DFT results

Crystal; Symmetry; Case; Theory; Remark; Result; measured
SnSi5C6; R3; ε_biax = -0.8% in the (0001) plane; PBEsol; -; strain component in the direction normal to (0001) 0.202 %; -
NbWS2Te2; P-6m2; +1.8% shear, axes [11-20] and [1-100]; LDA; -; calculated bandgap 0.00 eV; -
β-Si3N4; P63/m; ε_biax = -0.8% in the (0001) plane; RPBE; -; mean high-frequency relative permittivity 4.209; unstrained Si3N4 (P63/m): electronic permittivity = 4
PrFe2GaBi; I4mm; -; SevenNet-l3i5 (machine-learned potential); doubtful: it relaxed to a cell whose proportions differ from the given one's by over 8%; V/N 20.3 Å³/atom; -
MgHgAs2O7; C2; -; PBE+D3; doubtful: the cell isn't fully relaxed; harmonic mean of the directional hole effective masses 2.459 mₑ; -
Al6P2As3Sb; Cm; uniaxial strain ε = -0.8% along [001]; PET-MAD-S 1.6 (machine-learned potential); without LO-TO splitting; highest phonon wavenumber at q = 0 (without LO–TO splitting) 402 cm^-1; -
Lu5Fe2C7; Cmmm; -; PBE; -; "a-axis length 7.625 Å; b-axis lattice constant 13.79 Å; lattice parameter c 3.402 Å"; -
beta-Sn3N4; -; -; r2SCAN; -; effective mass of electrons 0.11 mₑ; -
CoPd2Au2Cu; Pm; (001) plane strained biaxially by +2%, remaining dimensions unchanged; PBE; doubtful; density of states within about 0.2 eV of the Fermi energy 0.872 states/eV per atom; -
3R graphite (C); -; R-3m (form 2) before relaxation; optB86b-vdW; -; V/N 8.7 Å³/atom; volume = 8.74 Å³/atom (diffraction)
BaSrHf2O6; P4/mmm; uniaxial strain ε = +2% along [110]; PBEsol; -; effective mass of electrons 0.45 mₑ; -
ScMo2Cr; P2/m; -; PBEsol; -; "a-axis length 2.748 Å; b-axis lattice constant 4.308 Å; lattice parameter c 5.214 Å; ρ_calc 7.887 g/cm³; mean nearest-neighbour (NN) spacing 2.645 Å; ∠(a, c) of the conventional cell 99.92 degrees"; -
TiSn3S3Se5; P3m1; -; r2SCAN+rVV10; doubtful: it includes the strain energy of another functional's geometry; ΔE_f -0.69 eV atom⁻¹; -
In3GaSe4; P3m1; -; SevenNet-l3i5+D3(BJ) (machine-learned potential); -; ΔE_f -0.48 eV atom⁻¹; -
TiReS2Se2; P-6m2; -; PBEsol; -; density of states within about 0.2 eV of the Fermi energy 0.546 states/eV per atom; -
TaWS4; P-3m1; +1.2% biaxial strain in the (0001) plane; PBE+D3(BJ); doubtful; density of states within about 0.4 eV of the Fermi energy 0.321 states/eV per atom; -